Calculated properties

With DFT (LDA), we obtain for monoclinic WTiN [Cm] a volume per atom of 11.7 Å³ per atom.
Calculations on tetragonal Bi2GaTl [P4/mmm] with PET-OMAD-S (machine-learned potential) yield a volume per atom of 27.6 Å³ per atom.
Calculations on orthorhombic NbTiSiGe [Pmm2] with DFT-PBE yield a volume per atom of 16.1 Å³ per atom.
Calculations on SnGe4Si7 [Cm] (+0.75% uniaxial strain along [010]) with DFT (r2SCAN) yield a volume per atom of 22.1 Å³ per atom.
Calculations on Cd2SSe [Cm] (Cm order with 50% unlike pairs) with Stillinger-Weber (force field) yield a volume per atom of 26.2 Å³ per atom.
Calculations on tetragonal Gd2MgGe2 [P4/mbm] (uniaxially strained by -0.75% along [001]) with MACE-MPA-0 (machine-learned potential) yield a volume per atom of 23.2 Å³ per atom. Experiment gives unstrained Gd2MgGe2 (P4/mbm) a volume of 22.77 Å³/atom (diffraction).
Calculations on orthorhombic VCrO4 (uniaxially strained by -0.5% along [001]) with PET-OMat-S (machine-learned potential) yield a volume per atom of 12.2 Å³ per atom. In experiments on unstrained VCrO4 (Cmcm), the volume is 11.38 Å³/atom (diffraction).
Calculations on 1T-HfSe2 [P-3m1] (-1.5% biaxial strain in the (0001) plane) with optB88-vdW yield a volume per atom of 24.9 Å³ per atom.
Calculations on trigonal Se [P3221] with PBE+D3(BJ) yield a volume per atom of 24.4 Å³ per atom. Experimentally, it has a volume of 27.10 Å³/atom (diffraction).
With DFT-PBEsol, we obtain for TiTaC2 [R-3m] (+1.5% biaxial strain in the (0001) plane) a volume per atom of 10.7 Å³ per atom.
Calculations on cubic CsSnBr3 [Pm-3m] with DFT (LDA) yield a volume per atom of 37.3 Å³ per atom.
With PET-OMat-S (machine-learned potential), we obtain for monoclinic InSc4Y3N8 [Pm] a volume per atom of 13.0 Å³ per atom.
With DFT-PBEsol, we obtain for tetragonal PdPtTa6 [P4/mmm] a volume per atom of 16.8 Å³ per atom.
Calculations on thortveitite-type In2Ge2O7 (biaxially strained by -1.5% in the (001) plane) with DFT-PBEsol yield a volume per atom of 12.8 Å³ per atom. In experiments on unstrained In2Ge2O7 (C2/m), the volume is 12.54 Å³/atom (diffraction).
With DFT-PBEsol, we obtain for B2 AlIr a volume per atom of 13.4 Å³ per atom.
Calculations on hexagonal MgCu4Si [P-6m2] (10 GPa) with DFT-PBEsol yield a volume per atom of 11.7 Å³ per atom.